compound	space group	case	method	remark	result	measured
Ge3NiP3	P21	-	DFT-PBE	-	maximum site-projected spin moment 0.000 μB	-
Cs2Mg2SbBi	P4mm	-	PET-OMat-S (machine-learned potential)	-	ΔH_f -0.53 eV atom⁻¹	-
SrAl2HfO6	R32	pressure: 8 GPa	rVV10	-	average electron effective mass 0.70 m_e	-
Sr2HfTaO6	I4/m	-	DFT-r2SCAN	-	calculated density 7.837 g/cm3; average nearest-neighbour interatomic distance 2.154 Å; a-axis lattice constant 5.713 Å; unit-cell edge length c 8.189 Å; ⟨d⟩ from the Ta site to its 6 NNs 2.019 Å	-
ScAl3N4	Pm-3m	-	MACE-MPA-0+D3(BJ) (machine-learned potential)	-	volume per atom 9.2 Å^3/atom	-
t-ZrO2	-	uniaxial strain ε = -1% along [001]	DFT-r2SCAN	-	calculated energy band gap 4.57 eV	unstrained ZrO2 (tetragonal, P42/nmc): band gap 5.8 eV
ordered Zr0.25Ti0.75O2	C222	-	DFT-r2SCAN	doubtful: it includes the strain energy of another functional's geometry	ΔH_f -3.39 eV atom⁻¹	-
TiCu	P-6m2	pressure: 3 GPa	DFT-r2SCAN	-	volume per atom 13.9 Å^3/atom	TiCu (P4/mmm) at ambient pressure: volume 14.08 Å³/atom (diffraction)
HfTi2NiSi4	Pm	uniaxial strain ε = -0.5% along [001]	PET-OMat-S (machine-learned potential)	-	volume per atom 14.8 Å^3/atom	-
MgZnAsF	P-6m2	-	DFT-PBE	-	ΔH_f -1.25 eV atom⁻¹	-
PdCoOS	R3m	+1% biaxial strain in the (11-20) plane	LAK	doubtful	DOS within ~0.2 eV of E_F 0.185 states/eV per atom	-
YScB2N4	Cm	-	rSCAN	-	calculated energy band gap 0.95 eV	-